Computed values

We ran rev-vdW-DF2 on Ge1 S2 Se4 Sn2 in P3m1, No. 156 and found that its volume per atom is 24.1 A^3/atom.

When Co2 Fe3 Ni1 in P4/mmm, No. 123 is calculated with GGA-PBE (remark: without LO-TO splitting), the highest Γ-point phonon frequency is 257 cm-1.

When 2H-SiC (starting from the wurtzite structure) is calculated with GGA-PBEsol, the energy difference ΔE with respect to the R3m phase is 2.44 meV per atom.

We ran GGA-PBEsol on a sheet of WMoS4 and found that its EA is 4.19 eV.

When Al5 Ni1 W2 in P4/mmm, No. 123 is calculated with EAM (force field), the polycrystalline shear modulus in the Voigt-Reuss-Hill approximation is 25.17 GPa, the aggregate Young's modulus Y (VRH) is 70.63 GPa, the second-order elastic constant C11 is 136.7 GPa, the second-order elastic constant C12 is 130.1 GPa, the second-order elastic constant C13 is 104.2 GPa and the second-order elastic constant C33 is 145.6 GPa.

When CrTe2 in Pa-3 (spins alternating (111) planes) is calculated with GGA-PBEsol, the density of states within about 0.4 eV of the Fermi energy is 0.700 states/eV per atom, the maximum atom-resolved spin moment is 2.610 μ_B and the energy relative to the FM-initialized state is 63.93 meV per Cr atom.

We ran HSE on Al1 In2 P3 in P3m1, No. 156 and found that its computed smallest valence-to-conduction band gap at the same k-point is 1.905 eV.

We ran GGA-PBE on Al1 Li1 O2 in R3̄m, No. 166 (remark: doubtful: the cell is unstable against strain in DFT) and found that its second-order elastic constant C11 is 275.6 GPa, its second-order elastic constant C12 is 75.50 GPa, its second-order elastic constant C13 is 28.97 GPa, its second-order elastic constant C33 is 411.1 GPa and its second-order elastic constant C44 is -38.17 GPa.

When Mo3 Se1 Te7 W1 in P3m1, No. 156 (+0.75% biaxial strain parallel to (0001)) is calculated with rev-vdW-DF2, the computed smallest valence-to-conduction band gap at the same k-point is 0.480 eV.

When Co4 Ge1 Si3 in R3, No. 146 (under 4.5 GPa) is calculated with GGA-PBE, the softest optical mode frequency at q = 0 (negative if unstable) is 181.0 cm-1.

We ran PBEsol+D3(BJ) on SnSi7C8 in P3m1 and found that its hole effective mass (harmonic mean over directions) is 0.595 mₑ.

We ran DFT-LDA on O4 Ti1 W1 in Cmmm, No. 65 (remark: without LO-TO splitting) and found that its highest Γ-point phonon frequency is 712 cm-1.

Experimentally, O2 Si1 (rutile (stishovite), P42/mnm) has a highest zone-centre phonon of 967 cm⁻¹ (Raman scattering). When O2 Si1 in Fddd, No. 70 is calculated with GGA-PBEsol (remark: without LO-TO splitting), the highest Γ-point phonon frequency is 1242 cm-1.

When HfZrO4 in P-4m2 (+3% uniaxial strain along [001]) is calculated with GGA-PBEsol, the hole effective mass (harmonic mean over directions) is 1.315 mₑ, the elastic strain energy is 8.056 meV per atom and the axial stress under uniaxial loading (tensile positive) is 7.642 GPa.

When Hf2 N4 Ru1 Ti1 in Pmmm, No. 47 (under 6 GPa) is calculated with PET-OMat-S (machine-learned potential), the volume per atom is 10.6 A^3/atom.

Experiment gives AlSb (F-43m) a static permittivity of 12.04. We ran DFT-LDA on wurtzite AlSb in P63mc (remark: doubtful) and found that its low-frequency dielectric constant is 12.9.

When O9 Pb3 Ti1 Zr2 in Amm2, No. 38 (-4.5% biaxial (100) strain at constant perpendicular cell length) is calculated with r²SCAN, the elastic strain energy is 61.82 meV per atom and the ⟨σ_∥⟩ (tension positive) is -18.03 GPa.

We ran r2SCAN+rVV10 on As4 Bi2 Se1 Te8 in Cm, No. 8 (at the lattice parameters of Bi₂Sb₄SeTe₈) and found that its hole effective mass (harmonic mean over directions) is 0.491 mₑ.

We ran PET-MAD-S 1.6+D3(BJ) (machine-learned potential) on Ga4 Se3 Te1 in P3m1, No. 156 (-1% biaxial strain parallel to (0001)) and found that its volume per atom is 25.4 A^3/atom.

When Br4 Zr1 in P2/c, No. 13 (-1.5% biaxial strain parallel to (001)) is calculated with GLLB-SC, the computed band gap is 4.64 eV.

We ran GGA-PBE on Mo3 Se8 Ta1 in P6̄m2, No. 187 (-0.8% biaxial strain parallel to (0001)) (remark: doubtful) and found that its density of states within about 0.4 eV of the Fermi energy is 0.205 states/eV per atom.

We ran PET-OMat-S+D3(BJ) (machine-learned potential) on Ga1 In2 Sb3 in Cc, No. 9 and found that its volume per atom is 32.8 A^3/atom.

We ran r2SCAN+D4 on InGa4AlN6 in R3 and found that its volume per atom is 11.7 A^3/atom.

When InB7N8 in Cmm2 (at 8 GPa) is calculated with DFT-LDA, the computed band gap is 2.23 eV.

When Ge2 Hf1 O8 Si1 in P3, No. 143 (-1.2% biaxial strain parallel to (0001)) is calculated with GGA-PBE, the strain component in the direction normal to (0001) is 0.369 %.

When Al2 La1 Lu1 O6 in P4/mmm, No. 123 (under 7.5 GPa) is calculated with GGA-PBEsol (remark: doubtful), the hole effective mass (harmonic mean over directions) is 0.850 mₑ.

When N1 Nb1 in Fm3̄m, No. 225 is calculated with MACE-MPA-0 (machine-learned potential) (remark: without LO-TO splitting), the highest Γ-point phonon frequency is 363 cm-1.

We ran GGA-PBEsol on Ge2 La2 Pt1 Zn1 in P6̄m2, No. 187 and found that its computed band gap is 0.00 eV.

When C3 Nb1 Ta2 in Pmc2₁, No. 26 is calculated with GGA-PBE, the theoretical density is 11.20 g/cc, the mean NN distance is 2.160 angstrom, the lattice constant a is 3.031 angstrom, the unit cell dimension b is 9.298 angstrom, the lattice parameter c is 5.164 angstrom and the average C-site bond length (5 nearest neighbors) is 2.206 angstrom.

When hcp Cu is calculated with GGA-PBE, the density of states within about 0.2 eV of the Fermi energy is 0.334 states/eV per atom and the ⟨v_F⟩ is 9.582 10⁵ m/s.

When an atomically thin sheet of Cs1 F1 is calculated with HSE, the EA is 0.83 eV.

We ran r²SCAN on C8 Mo3 Si5 in P3m1, No. 156 (-0.75% biaxial strain parallel to (0001)) and found that its volume per atom is 11.2 A^3/atom.